- B1 potassium fluoride, at 15 GPa: PET-OMAD-S (machine-learned potential) V/N 15 Å³/atom; vs observed: KF (Fm-3m) at ambient pressure: volume 19.11 Å³/atom (diffraction)
- cubic caesium silver bismuth chloride: SevenNet-l3i5 (machine-learned potential) V/N 33 Å³/atom; vs observed: volume 31.43 Å³/atom (293 K, diffraction)
- rock-salt RbCl (Fm-3m), at 2 GPa: PET-OMAD-S (machine-learned potential) V/N 32 Å³/atom; vs observed: RbCl (Fm-3m) at ambient pressure: volume 35.60 Å³/atom (diffraction)
- rock-salt hafnium(IV) carbide (Fm-3m): BLYP V/N 13 Å³/atom
- fcc calcium metal (Fm-3m), at 1.5 GPa: PBEsol V/N 38 Å³/atom; vs observed: Ca (Fm-3m) at ambient pressure: volume 43.93 Å³/atom (298 K, diffraction)
- GaBAs2 (R3m), -0.75% biaxial strain in the (0001) plane: PBEsol V/N 18 Å³/atom
- HfNiGe (hafnium nickel germanide) (F-43m), -1.2% biaxial strain in the (001) plane: PBE V/N 17 Å³/atom
- ordered Mg0.5Zn0.5Se (P3m1): SevenNet-l3i5 (machine-learned potential) V/N 25 Å³/atom
- Ti2ZrC3 (titanium zirconium carbide) (P-3m1): PBEsol V/N 11 Å³/atom
- HfWCN (P3m1): PBEsol V/N 11 Å³/atom
- RbO3Br (R3m), +1% biaxial strain in the (0001) plane: WC V/N 18 Å³/atom
- Nb2Si2CN (P4mm): PBEsol V/N 11 Å³/atom
- rock-salt barium monosulfide, at 3 GPa: revTPSS V/N 31 Å³/atom; vs observed: BaS (Fm-3m) at ambient pressure: volume 32.58 Å³/atom (diffraction)
- LaAlGe (I41md), +1.2% biaxial strain in the (001) plane: revPBE V/N 25 Å³/atom; vs observed: unstrained LaAlGe (I41md): volume 23.23 Å³/atom (diffraction)
- PbTiS3 (lead titanium sulfide) (P4mm): r²SCAN V/N 24 Å³/atom
- MgCN2 (R-3m), -1.2% biaxial strain in the (0001) plane: MACE-MPA-0 (machine-learned potential) V/N 11 Å³/atom
- zinc aluminum selenide (ZnAl2Se4) (I-4): PBEsol+D3 V/N 23 Å³/atom; vs observed: volume 23.58 Å³/atom (diffraction)
- TaNbCN (Pmm2): r²SCAN V/N 11 Å³/atom
- ZrTaN2 (zirconium tantalum nitride) (P-6m2): PBEsol V/N 11 Å³/atom
- calcium dicarbide-I (I4/mmm), +3% uniaxial strain along [110]: r²SCAN V/N 16 Å³/atom; vs observed: unstrained CaC2 (P-1): volume 16.32 Å³/atom (diffraction)
- VFeSb (vanadium iron antimonide) (F-43m), at 8 GPa: PBEsol V/N 15 Å³/atom
- VZrC2 (P-6m2): r²SCAN V/N 13 Å³/atom
- GaAlBAs3 (P3m1), +1% biaxial strain in the (11-20) plane: PET-OMat-S (machine-learned potential) V/N 21 Å³/atom
- rock-salt calcium monosulfide (Fm-3m), +0.8% biaxial strain in the (111) plane: PBEsol V/N 23 Å³/atom; vs observed: unstrained CaS (Fm-3m): volume 23.03 Å³/atom (diffraction)